compound; symmetry; case; method; calculated smallest direct gap [eV]; experiment
RbBa4Sb3O; I4/mcm; (001)-plane biaxial strain: -1%; PBE; 1.033; -
cubic ScF3; -; -; GW (G0W0@PBE); 11.45; -
rock-salt NaBr; Fm-3m; -; GW (G0W0@LDA); 6.548; band gap 7.5 eV (NaCl structure, approximate value)
Ca2ZrTiO6; I4/m; -; PBE; 2.806; -
SiGe; P21/m; -; LDA; 0.598; -
ScInO3; R32; (0001)-plane biaxial strain: +2%; mBJ; 4.775; -
ScGa2PO7; Cm; under uniaxial strain of +1.5% in the [010] direction; GW (G0W0@PBEsol); 6.557; -
α-cristobalite SiO2; -; under uniaxial strain of -0.5% in the [001] direction; HSE06@PBE; 7.326; unstrained SiO2 (P42/mnm): optical gap 8.75 eV (single crystal, 290 K, optical absorption threshold)
YAlO3; R32; -; PBE; 4.271; -
InGaP2; P3m1; (0001)-plane biaxial strain: +1.6%; HSE06@PBE; 1.012; unstrained InGaP2 (alloy, F-43m): band gap 1.9 eV (295 K)
Ge2BiInS5; P3m1; -; HSE06@PBE; 1.150; -
2H-SnS2; -; (0001)-plane biaxial strain: -2.4%; HSE06@PBE; 2.705; unstrained SnS2 (P-3m1): smallest direct gap 2.88 eV (optical measurement)
InGa5P6; Cm; -; PBE; 1.107; -
BaAl2HfO6; P4/mmm; -; HSE06; 3.900; -
InGa5P3As3; Pm; -3% uniaxial strain along [100]; PBEsol; 0.708; -
Ge2SiN4; P21/m; +2.4% biaxial strain in (001), no Poisson relaxation; HSE06@PBE; 4.186; -
cubic SrHfO3; -; -; GW (G0W0@PBE); 5.768; SrHfO3 (Pnma): band gap 6.1 eV (film, spectroscopic ellipsometry)
thortveitite-type In2Ge2O7; C2/m; -0.5% uniaxial strain along [001]; PBE+D3(BJ); 1.702; unstrained In2Ge2O7 (C2/m): band gap 4.43 eV
GeSi3O8; P-4; -; HSE06@PBE; 7.108; -
W4S5Se3; Cm; Cm order with 45% unlike pairs; HSE06@PBE; 1.576; -
CdZn3O4; P3m1; -; GW (G0W0@PBE); 0.806; CdZn3O4 (alloy, P63mc): band gap 2.46 eV (film, near-band-edge luminescence)
PbZrO3; P4mm; +3.6% biaxial strain in (100), no Poisson relaxation; PBE; 2.661; -
Na7LiB4O10; P1; -; PBE+D3; 3.755; -
Sc2GeSb2Se7; P-3m1; (0001)-plane biaxial strain: +0.75%; HSE06; 0.769; -